formula; symmetry; case; experiment; theory; remark; result
Te; -; (0001) film, about 14 Å thick, with Se for the outermost Te; -; GGA-PBEsol; doubtful: this method may have relaxed the cell to another structure than the given one; work function 5.1 eV
monoclinic ordered Sn₀.₁₂₅Si₀.₃₇₅Ge₀.₅; Cm; neutral point defect V_Sn, 32-atom supercell, referenced to the pure elements; -; MACE-MPA-0 (machine-learned potential); -; formation energy 1.6 eV
orthorhombic CdYCsTe₂Se; Cmcm; -; -; RPBE; -; mean electron effective mass 0.37 m_e
rhombohedral HgCdSSe (112̄0) surface; R3m; d_slab = 4.2 Å; -; GGA-PBEsol; -; surface energy 0.2 J/m2
LiMgN (lithium magnesium nitride); -; slab cut parallel to the (101) plane, thickness of about 12 Å, with substitution of the outermost Li by K; -; HSE; -; calculated smallest direct gap 0.435 eV
rhombohedral AlGaNP (112̄0) surface; R3m; d_slab = 8.6 Å; -; r²SCAN; -; surface energy 0.4 J/m2
SnGeSi8C10; C222; -; -; GFN1-xTB (tight binding); -; "shear modulus (Hill average) 125.6 GPa; Young's modulus (Hill average) 310.5 GPa; highest zone-centre vibration of the computed cell 758.7 cm⁻¹; energy of mixing from SnSi4C5 and GeSi4C5 in the I-4m2 structure -7.024 meV/atom"
monoclinic PtSnTe₄; P2/m; neutral point defect Pt_Sn, 24 atoms/cell; -; GGA-PBE; -; density of states within about 0.4 eV of the Fermi level 0.365 states/eV per atom
monoclinic VHfSe₄ (001) surface; P2₁/c; d_slab = 6.0 Å; -; GGA-PBEsol; -; "mean distance to the nearest neighbour 2.403 Å; distance between the film's outermost nuclei 4.524 Å; shortest distance between two atoms 2.333 Å"
AlB2N3; Imm2; (100) surface, 8.2 Å film; -; DFT-LDA; -; ionization energy 6.0 eV
tetragonal Zr₂HfN₃ (110) surface; I4/mmm; d_slab = 9.1 Å; -; PET-OMAD-S (machine-learned potential); -; surface energy 1.4 J/m2
rhombohedral GeBiSbTe₄; R3m; 2D sheet, layer number N = 1; bulk GeBiSbTe4 (trigonal, R-3m): band gap = 0.2 eV; HSE; -; calculated band gap 1.2 eV
perovskite barium tin oxide; -; -; volume = 13.87 Å³/atom (diffraction); GGA-PBE; -; volume 15 Å³/atom
B2NP; R3m; (11-20) surface, 4.3 Å film; -; DFT-LDA; doubtful: it includes the strain energy of another functional's geometry; surface energy 1.3 J/m2
monoclinic Bi₃SbSe₂Te₄; Cm; -; -; PBE+D3(BJ); -; "lattice constant a 19.74 Å; lattice constant b 4.275 Å; lattice constant c 7.410 Å; density 7.585 g/cm³; mean distance to the nearest neighbour 2.991 Å; β of the conventional cell 97.17 °"
monoclinic V₃NbO₈; P2/m; -; -; GGA-PBEsol; -; "density of states within about 0.4 eV of the Fermi level 0.476 states/eV per atom; spin polarisation near the Fermi level 90.89 %; largest spin moment on one atom 1.466 μB"
zinc-blende SiGe; F-43m; (110) surface, 5.9 Å film, hydrogen-capped; -; HSE06@PBE; -; calculated smallest direct gap 2.162 eV
Zr; -; (11-20) film, about 8 Å thick, with Sc for the outermost Zr; -; GGA-PBEsol; -; "mean distance to the nearest neighbour 3.014 Å; height between the outermost atoms 6.313 Å; distance from a replaced site to the nearest atom of the rest of the film 3.013 Å"
Mn2RuGe; F-43m; -; -; GGA-PBEsol; doubtful; net magnetic moment 0.5 μB/atom
trigonal WNbSSe₃; P3m1; neutral point defect V_Se (site 1 of 3), 24 atoms/cell; -; GFN1-xTB (tight binding); -; density of states within about 0.4 eV of the Fermi level 0.577 states/eV per atom
monoclinic Sn₃HfSe₈; P2/m; -; -; PBE+D3(BJ); -; "lattice constant a 6.032 Å; lattice constant b 3.803 Å; lattice constant c 13.29 Å; density 6.355 g/cm³; mean distance to the nearest neighbour 2.705 Å; β of the conventional cell 91.10 °"
W2Nb2C3; I4/mmm; neutral C vacancy (next to 4 Nb and 2 W), 35-atom cell; -; GGA-PBEsol; -; "mean outward shift of the defect site's first shell of neighbours -0.016 Å; largest shift of a host atom 0.153 Å"
Ti2CN; R-3m; O substituting for N, 1 in 7; -; GGA-PBEsol; -; "lattice constant a 3.002 Å; lattice constant c 14.78 Å; mean distance from the doped site to its 6 nearest neighbours 2.183 Å; change in volume per atom 0.244 %"
tetragonal ordered Sn₀.₅Ge₀.₅O; P4/nmm; -; -; DFT-LDA; -; "calculated widest gap near the Fermi level 0.843 eV; calculated gap between filled and empty levels 0.843 eV"